First-principles data

With rigid-ion Morse (force field), we obtain for rhombohedral ZnNiTi₂O₆ in R3 (remark: without LO-TO splitting) an ω_max(Γ) of 800 cm⁻¹.

Calculations on rhombohedral gallium(III) sulfide in R3̄c with DFT-LDA yield a lowest zone-centre optic mode frequency (negative when imaginary) of 77.37 cm⁻¹.

Calculations on trigonal PbSiGe₂ in P3m1 (-0.75% equibiaxial strain in (0001)) with DFT (PBE) yield a relative change in the (0001) interplanar spacing of 0.402 %.

With PET-OMat-S (machine-learned potential), we obtain for NiCu2Al3 in P4/mmm (remark: without LO-TO splitting) an ω_max(Γ) of 348 cm⁻¹.

Calculations on Co2NI in P3m1 with DFT (PBE) yield a density of electronic states g(E) within roughly 0.2 eV on either side of the Fermi level of 1.070 states/eV per atom, a mean Fermi velocity ⟨vF⟩ of 2.094 10⁵ m/s and a max. atomic spin moment ms of 0.001 μ_B.

Calculations on cubic perovskite cesium cadmium fluoride (-2% equibiaxial strain in (001)) with HSE06@PBE yield a calculated energy band gap of 5.3 eV.

With HSE06@PBE, we obtain for CsCl-type CsI in Pm-3m (at 1.5 GPa) a calculated min. direct gap of 5.045 eV. Experiment gives CsI (Pm-3m) at ambient pressure a band gap of 6.2 eV.

Calculations on monoclinic lithium niobate in C2/m (-0.5% equibiaxial strain in (001)) with DFT (PBE) yield a calculated min. direct gap of 3.651 eV. Experiment gives unstrained LiNbO3 (R3c) a smallest direct gap of 4.3 eV (single crystal, 298 K, direct transition).

Calculations on tetragonal SrNbO₃ with DFT (PBE) yield a ρ_calc of 5.686 g/cm3, a mean nearest-neighbor separation of 2.174 angstrom, a length of lattice vector a of 5.726 angstrom, a c-axis length of 8.141 angstrom and a mean distance between the niobium site and the 6 closest atoms of 2.035 angstrom.

Calculations on MgZnO2 in P3m1 (P3m1 order with 17% unlike pairs) with DFT (PBEsol) yield an energy relative to the P3m1 ordering with 33% unlike pairs of 2.449 meV/atom.

With DFT (PBEsol), we obtain for wurtzite BP in P63mc a volume per atom of 12 Å^3/atom. In the lab, BP (F-43m) shows a volume of 11.77 Å³/atom (diffraction).

Calculations on alpha-LiH₂N in I4̄ with MACE-MPA-0 (machine-learned potential) yield a formation enthalpy of -0.6 eV per atom. In experiments on it, the formation enthalpy is -179.5 kJ/mol (single crystal, 298 K).

Calculations on orthorhombic Sr₃ZrSn₂O₉ in Cmmm with rigid-ion Morse (force field) yield a lowest zone-centre optic mode frequency (negative when imaginary) of 81.54 cm⁻¹.

Calculations on trigonal RuNi₂Si₆ in P3̄m1 with DFT (PBEsol) yield a length of lattice vector a of 3.853 angstrom, a c-axis length of 9.523 angstrom, a ρ_calc of 5.249 g/cm3 and a mean nearest-neighbor separation of 2.346 angstrom.

With r2SCAN+SOC, we obtain for Ta2Mo2SeTe7 in Pm a density of electronic states g(E) within roughly 0.4 eV on either side of the Fermi level of 0.419 states/eV per atom.

Calculations on tetragonal zirconium trialuminide with DFT (PBE) yield a volume per atom of 17 Å^3/atom. In experiments on ZrAl3 (I4/mmm), the volume is 17.28 Å³/atom (diffraction).

Calculations on orthorhombic Co₂Ni₃Si₁₀ in Immm with DFT (PBEsol) yield a volume per atom of 13 Å^3/atom.

Calculations on a 2D form of TiSSe with DFT (r2SCAN) yield a lowest zone-centre optic mode frequency (negative when imaginary) of 123.6 cm⁻¹.

Calculations on trigonal GeSi₃ in P3m1 with PET-MAD-S 1.6 (machine-learned potential) yield a lowest zone-centre optic mode frequency (negative when imaginary) of 68.67 cm⁻¹.

Calculations on Na2TaNbO6 in R3 with SevenNet-0 (machine-learned potential) yield a lowest zone-centre optic mode frequency (negative when imaginary) of 72.79 cm⁻¹.

With DFT (PBEsol), we obtain for SrCaHfZrO6 in F-43m (at 12 GPa) a volume per atom of 13 Å^3/atom.

With PBE0, we obtain for NiAs-type MnSe in P63/mmc (+1% biaxial strain in the (0001) plane) a calculated min. direct gap of 3.134 eV and a max. atomic spin moment ms of 4.417 μ_B. In the lab, MnSe (F-43m) shows a band gap of 3.4 eV (film).

With DFT (PBE), we obtain for YScIn2N4 in Cm (remark: doubtful) a hole eff. mass (directional harmonic avg.) of 0.583 m_0.

With DFT (r2SCAN), we obtain for tetragonal nickel selenide in P4₂/mmc (-3% strain applied along the [001] axis) (remark: without LO-TO splitting) an ω_max(Γ) of 315 cm⁻¹.

Calculations on rhombohedral GaInO₃ in R32 (+1.5% strain applied along the [0001] axis) with DFT (r2SCAN) yield a CBM effective mass of 0.21 m_0.

With DFT (PBEsol), we obtain for hexagonal LaH₂F in P6/mmm (-2% strain applied along the [112̄0] axis) an E_strain of 2.377 meV/atom and a σ (uniaxial, tension positive) of -2.027 GPa.

With DFT-LDA, we obtain for rhombohedral CdNiO₂ in R3̄m (remark: doubtful) a density of electronic states g(E) within roughly 0.2 eV on either side of the Fermi level of 0.145 states/eV per atom and a spin polarization near EF of 23.91 %.

Calculations on Si2GeO6 in C222 with DFT (PBEsol) yield a volume per atom of 15 Å^3/atom.

With GW (G0W0 from PBEsol), we obtain for orthorhombic Li₂PdO₂ in Immm a calculated min. direct gap of 3.434 eV.

Calculations on trigonal Ag₃Cu₄Al₃ in P3m1 (+3% equibiaxial strain in (0001)) with DFT (PBEsol) (remark: doubtful) yield an E_strain of 12.58 meV/atom.

Calculations on trigonal MgZn₃S₃Te in P3m1 with DFT (PBEsol) yield a C13 of 39.21 GPa, a C33 of 113.5 GPa and a C44 of 21.36 GPa.

Calculations on trigonal Hg₃SeTe₂ in P3̄m1 with DFT (PBEsol) yield a density of electronic states g(E) within roughly 0.2 eV on either side of the Fermi level of 0.514 states/eV per atom.